Compound  Symmetry  System  experiment  Theory  Remark  Result
B2 RuZr  Pm-3m  -  a = 3.253 Å (diffraction)  DFT (PBE)  -  D_calc 9.135 g/cc; mean NN distance 2.832 Å; lattice parameter along the a axis 3.270 Å; average distance from the Zr site to its 8 nearest neighbors 2.832 Å
Cd3In  Immm  +1.6% [100] uniaxial strain  -  PW91  doubtful  average v_F 11.85 10⁵ m/s
W3MoO12  I4mm  +1% [110] uniaxial strain  -  DFT-LDA  -  lattice parameter along the a axis 7.512 Å; lattice constant c 7.763 Å; D_calc 6.364 g/cc; mean NN distance 1.826 Å; shortest W–neighbor distance in the first coordination shell 1.758 Å; distance from tungsten to the furthest atom in its first coordination sphere 2.106 Å
CrNbS4  -  sheet  -  DFT-LDA  -  magnetic moment per atom 0.0 μB per atom
Zn2GeSiN4  P21  -  -  optB88-vdW  -  CBM effective mass 0.28 m_e
SnSiO4  Cmmm  [001]–[010] shear strain: +2.25%  -  GW (G0W0 from PBE)  -  calculated minimum direct band gap 4.306 eV
Li2TaNbO6  Fm-3m  at 5 GPa  -  DFT-LDA  -  calculated electronic band gap 2.0 eV
TiS2  P-3m1  -  -  GFN1-xTB (tight binding)  doubtful: it relaxed to a cell whose proportions differ from the given one's by over 8%  lowest optical-branch frequency at the BZ center (negative for an imaginary mode) 230.5 cm^-1
MoCoNi  I4mm  -  -  DFT (PBE)  -  E_form 0.1 eV atom⁻¹
ZrSnSe4  P-3m1  lattice parameters set to ZrSnS4 values  -  r2SCAN+D3(BJ)  without LO-TO splitting  top zone-centre optical mode 286 cm^-1
theta-Ni2Si  P63/mmc  -  volume 10.51 Å³/atom (diffraction)  r2SCAN meta-GGA  -  volume per atom 11 Å^3/atom
α-LiAlO2  -  +1.2% (0001) biaxial strain  -  DFT (PBEsol)  -  ΔE vs. the undeformed cell 3.188 meV per atom; half-trace of the in-plane stress tensor (compression negative) 5.662 GPa
MgZn4S5  R3m  -  -  DFT (PBE)  -  calculated electronic band gap 2.1 eV
Mg5ZnO6  P2/m  uniaxially strained by -3.6% along [001], zero transverse strain  -  PBE+D3  -  uniaxial stress σ (positive in tension) -12.38 GPa
MnCoPd3Ni3  P-4m2  +1% (001) biaxial strain  -  DFT (PBEsol)  -  magnetic moment per atom 1.1 μB per atom
8H-ZnS  -  -2% (0001) biaxial strain  unstrained ZnS (8-layer polytype, P63mc): volume 19.71 Å³/atom (diffraction)  PET-OMAD-S (machine-learned potential)  -  volume per atom 19 Å^3/atom